Crystal  Symmetry  System  Theory  Remark  Result  measured
In  I4/mmm  at 8 GPa  PBE+D4  -  in-plane ρ_0 × λ (⊥ c) 6.298 10⁻¹⁶ Ω m²; ρλ product along [001] 6.092 10⁻¹⁶ Ω m²  -
EuFe6Sn6  Cmcm  -  PBE+U  -  ΔE_f -0.06 eV/atom  -
PbMnI4  No. 166  -  DFT-LDA  -  largest local magnetic moment (spin contribution) 4.739 μB  -
rutile TiO2  No. 136  +2.25% shear strain between [100] and [001]  mBJ  -  orientationally averaged effective hole mass (harmonic average) 2.555 m_0  unstrained TiO2 (anatase, I41/amd): hole mass = 0.8 m_e
PbAs2O2Te2  No. 166  -  r²SCAN+rVV10  -  lowest zone-center optical phonon frequency (negative if imaginary) -170.2 cm^-1  -
Tl2PbSnF6  P4/mmm  -  r2SCAN meta-GGA  -  crystal density 6.722 g/cm^3; nearest-neighbor distance averaged over all atoms 2.523 Å; a-axis length 4.721 Å; c-axis length 9.405 Å; average of the 12 shortest interatomic distances from the Tl site 3.334 Å  -
Sn3Si7  I-4m2  +1.5% uniaxial strain along [001]  DFT (PBEsol)  -  near-Fermi-level density of states (DOS, window half-width ≈ 0.2 eV) 0.168 states/eV per atom; strain energy 1.427 meV per atom; σ_uniaxial (tensile > 0) 1.206 GPa  -
berndtite (SnS2)  No. 164  -  PBE+D3  -  bulk modulus K 36 GPa  bulk modulus = 27.9 GPa
NbS2  P42/mnm  -  DFT (PBEsol)  -  crystal density 4.399 g/cm^3; nearest-neighbor distance averaged over all atoms 2.409 Å; a-axis length 6.003 Å; c-axis length 3.290 Å; average of the 6 shortest interatomic distances from the Nb site 2.434 Å  NbS2 (rhombohedral, R3m): density = 4.4 g/cm³ (298 K)
Fe2CoNi  No. 123  -  DFT (PBEsol)  -  near-Fermi-level density of states (DOS, window half-width ≈ 0.2 eV) 1.184 states/eV per atom; average Fermi velocity 2.370 10⁵ m/s; spin polarisation in the vicinity of the Fermi level -75.88 %; largest local magnetic moment (spin contribution) 2.664 μB  -
TiTaMo2  Imm2  +3% biaxial strain in the (100) plane  DFT (PBEsol)  -  near-Fermi-level density of states (DOS, window half-width ≈ 0.2 eV) 0.820 states/eV per atom; average Fermi velocity 4.512 10⁵ m/s; strain energy 30.19 meV per atom; average of the two in-plane principal stresses (tension taken as positive) 10.28 GPa  -
4H-SiC  -  at 7.5 GPa  Tersoff (force field)  -  lowest zone-center optical phonon frequency (negative if imaginary) 216.5 cm^-1  -
AgIn2  No. 166  -  r²SCAN+rVV10  -  mean atomic volume 22.3 Å³ per atom  AgIn2 (I4/mcm): volume = 22.17 Å³/atom (diffraction)
RhIrO4  Cmmm  -  DFT (PBEsol)  -  a-axis length 6.297 Å; lattice constant b 6.351 Å; c-axis length 3.117 Å; crystal density 9.567 g/cm^3; nearest-neighbor distance averaged over all atoms 1.945 Å; minimum first-shell distance around Rh 1.967 Å  -
Na2Cd3Te4  No. 215  -  PET-OMAD-S (machine-learned potential)  -  ΔE_f -0.50 eV/atom  -
Er2NiGa12  No. 125  -  DFT (PBE)  -  ΔE_f -0.34 eV/atom  -
Ge2SSe  -  freestanding sheet, +4% biaxial strain in its plane  SevenNet-l3i5 (machine-learned potential)  -  lowest zone-center optical phonon frequency (negative if imaginary) 58.81 cm^-1  -
LaLuAl2O6  No. 155  +2.4% biaxial strain in the (0001) plane  DFT (PBE)  -  mean atomic volume 11.1 Å³ per atom  -
Te2MoO9  No. 65  -  DFT (PBE)  doubtful: the gap is so narrow that the bands may be inverted  electron effective mass 0.35 m_0  -
HfV2O6  No. 21  -1% biaxial strain in the (100) plane  SevenNet-l3i5 (machine-learned potential)  -  mean atomic volume 21.1 Å³ per atom  -
Ti2SC  No. 194  -  DFT (PBE)  -  theoretical band-gap energy 0.00 eV  band gap = 0 eV (MAX phase, a metal, no gap)
CaCuP  No. 194  +0.5% biaxial strain in the (0001) plane  r2SCAN meta-GGA  -  perpendicular strain ε_⊥ along the (0001) normal -0.353 %  -
ScTa  No. 59  -  DFT (PBE)  -  crystal density 9.115 g/cm^3; nearest-neighbor distance averaged over all atoms 3.015 Å; a-axis length 3.022 Å; lattice constant b 4.921 Å; c-axis length 5.535 Å; average of the 12 shortest interatomic distances from the Sc site 3.095 Å  -
Cr2VAs2I2  No. 12  +2% biaxial strain in the (001) plane  DFT (PBEsol)  -  magnetization M 1.28 μB/atom  -